MACE-MPA-0 (machine-learned potential) gives Na2OsO4 (P-62m) (-3.6% biaxial strain in the (0001) plane, other dimensions held) an E_strain of 14.47 meV/atom and a half-trace of the in-plane stress tensor (compression negative) of -5.575 GPa.
DFT-PBEsol gives Zn5SeTe4 (Imm2) (+2.25% biaxial strain in the (001) plane) a volume of 27.1 Å³/atom.
DFT-PBEsol gives Cd3O8Sc2Sn (Cm, no. 8) (+2% axial strain in the [001] direction) a hole effective mass m_h* harmonically averaged over directions of 3.972 m_e, an E_strain of 1.455 meV/atom and a σ_uniaxial (tensile > 0) of 1.843 GPa.
MS2 predicts that Ge2SeTe (R-3m, no. 166) has a volume of 23.5 Å³/atom.
GFN1-xTB (tight binding) predicts that Co4GeSi3 (R3, no. 146) ((10-10) biaxial strain, ε = +3%) has a volume of 12.0 Å³/atom.
DFT-PBEsol predicts that GeNiPt3Si3 (Pm, no. 6) (at p = 2.5 GPa) has a distance from nickel to the furthest atom in its first coordination sphere of 2.890 Å and a (V − V_0)/V_0 of -1.280 %.
DFT-r2SCAN gives BaGeSb2Zn (P-6m2, no. 187) a density of 5.061 g/cm³, an average distance from each atom to its closest neighbor of 2.882 Å, an a-axis lattice constant of 4.472 Å, a c of 19.66 Å and an average nearest-neighbor distance at the 9-coordinate Ba site of 3.611 Å.
PET-OMat-S (machine-learned potential) gives B11 AgTi a volume of 17.5 Å³/atom. Measurements on AgTi (P4/mmm) find a volume of 17.17 Å³/atom (diffraction).
Stillinger-Weber (force field) predicts that Cd3SeTe3Zn (R3m, no. 160) has an elastic stiffness coefficient c44 of 21.11 GPa, a ν (Hill average) of 0.296, a polycrystalline longitudinal elastic wave velocity v_l of 3.713 km/s, a S-wave velocity of the polycrystalline material of 2.000 km/s and a Θ_D (elastic) of 211.8 K.
DFT-PBE gives MoSi2-type Ti2Zn (I4/mmm, no. 139) a Θ_D (elastic) of 389.1 K.
DFT-HSE06 gives Pd2Sn2TiZr (P-4m2, no. 115) (at p = 4 GPa) a theoretical E_g^dir of 0.794 eV.
optB88-vdW predicts that Bi2S3 (R-3m, no. 166) ((0001) biaxial strain, ε = -0.75%) has a softest optical mode frequency at q = 0 (negative if unstable) of 42.24 cm⁻¹.